Calculated properties

With r2SCAN+rVV10, we obtain for trigonal Cu$_{3}$AlS$_{4}$ (P3m1) a formation enthalpy of -0.46 eV atom⁻¹.

With r2SCAN+rVV10, we obtain for monoclinic BaZn(BF$_{4}$)F$_{3}$ (P2$_{1}$/m) a formation enthalpy of -3.34 eV atom⁻¹.

Calculations on tetragonal Y$_{2}$UOs$_{2}$ (P4/mbm) with r2SCAN yield a formation enthalpy of -0.26 eV atom⁻¹.

Calculations on trigonal Fe$_{2}$(PO$_{4}$)(OH) (P31m) with r2SCAN+U yield a formation enthalpy of -1.92 eV atom⁻¹.

With PBE, we obtain for tetragonal Zr$_{4}$VSi$_{3}$ (I4/mcm) a formation enthalpy of -0.78 eV atom⁻¹.

With r2SCAN+rVV10, we obtain for rhombohedral In$_{2}$SnTe$_{2}$ (R-3m) a formation enthalpy of -0.28 eV atom⁻¹.

Calculations on tetragonal Ba$_{2}$Ti$_{3}$V$_{2}$O$_{9}$ (P4/mmm) with PBE yield a formation enthalpy of -2.76 eV atom⁻¹.

Calculations on Nb6O12I7 (C2/m) with r2SCAN yield a formation enthalpy of -2.10 eV atom⁻¹.

With r2SCAN+rVV10, we obtain for alpha-PbO2-type SnO$_{2}$ a formation enthalpy of -1.94 eV atom⁻¹. In the lab, SnO2 (rutile, P42/mnm) shows a formation enthalpy of -138.8 kcal/mol.

With r2SCAN, we obtain for hexagonal KPt$_{6}$PbB$_{2}$ (P6/mmm) a formation enthalpy of -0.31 eV atom⁻¹.

With r2SCAN+rVV10, we obtain for Mn2TeO6 (P-31c) a formation enthalpy of -1.71 eV atom⁻¹.

Calculations on Co2TeSe (P-6m2) with r2SCAN+rVV10 yield a formation enthalpy of -0.13 eV atom⁻¹.

Calculations on tetragonal KRu$_{2}$As$_{2}$ (I4/mmm) with r2SCAN yield a formation enthalpy of -0.48 eV atom⁻¹.

Calculations on BaAu2 (P6/mmm) with PBE yield a formation enthalpy of -0.76 eV atom⁻¹.

With r2SCANh, we obtain for NaLaAlF7 (P21) a formation enthalpy of -3.99 eV atom⁻¹.

Calculations on HfRh6B3 (P63mc) with r2SCAN yield a formation enthalpy of -0.55 eV atom⁻¹.

Calculations on Heusler Co2TiAl (Fm-3m) with r2SCAN yield a formation enthalpy of -0.60 eV atom⁻¹. When it is measured, the formation enthalpy is -220 kJ/mol (powder, 298 K, high-temperature direct synthesis calorimetry).

With PBE, we obtain for LiAlO2 (P41212) a formation enthalpy of -2.72 eV atom⁻¹. In the lab, LiAlO2 (P41212) shows a formation enthalpy of -1188.7 kJ/mol (γ, 298.15 K, solution calorimetry).

With r2SCAN+rVV10, we obtain for RbFeS2 (C2) a formation enthalpy of -0.93 eV atom⁻¹.

With PBE, we obtain for hexagonal CaLa$_{2}$Ru$_{2}$ (P-6m2) a formation enthalpy of -0.04 eV atom⁻¹.

With HSEsol, we obtain for monoclinic Mg$_{2}$CdZnS$_{4}$ (Pm) a formation enthalpy of -1.21 eV atom⁻¹.

Calculations on tetragonal UCo$_{2}$BeSi (P4/nmm) with r2SCAN yield a formation enthalpy of -0.35 eV atom⁻¹.

Calculations on BiCu3S3 (R-3) with r2SCAN yield a formation enthalpy of -0.24 eV atom⁻¹. In the lab, BiCu3S3 (P212121) shows a formation enthalpy of -209.9 kJ/mol (298 K, EMF).

Calculations on LiCrF4 (I41md) with r2SCAN+U yield a formation enthalpy of -3.11 eV atom⁻¹.

Calculations on orthorhombic Hg$_{3}$Te$_{2}$I$_{2}$ (Pmma) with r2SCAN+rVV10 yield a formation enthalpy of -0.21 eV atom⁻¹.

With r2SCAN+rVV10, we obtain for rhombohedral ScCl$_{3}$ (R-3) (no spin) a formation enthalpy of -2.51 eV atom⁻¹. As measured, ScCl3 (R-3) has a formation enthalpy of -922 kJ/mol (298 K).

With r2SCAN+rVV10, we obtain for monoclinic KSi$_{2}$N$_{3}$ (C2/c) a formation enthalpy of -1.19 eV atom⁻¹.

With r2SCAN+U, we obtain for rhombohedral Rb$_{3}$W$_{2}$F$_{9}$ (R3m) a formation enthalpy of -2.74 eV atom⁻¹.

Calculations on tetragonal U$_{2}$Ru$_{2}$Sn (P4/mbm) with r2SCAN yield a formation enthalpy of -0.37 eV atom⁻¹.

Calculations on cubic Li$_{3}$TaS$_{4}$ (P-43m) with HSE06 yield a formation enthalpy of -1.30 eV atom⁻¹.

Calculations on monoclinic AlCrF$_{5}$ (C2/m) with r2SCAN+U yield a formation enthalpy of -3.32 eV atom⁻¹.

With HSEsol, we obtain for Cd3K2RbSb3 (#187) a formation enthalpy of -0.44 eV atom⁻¹.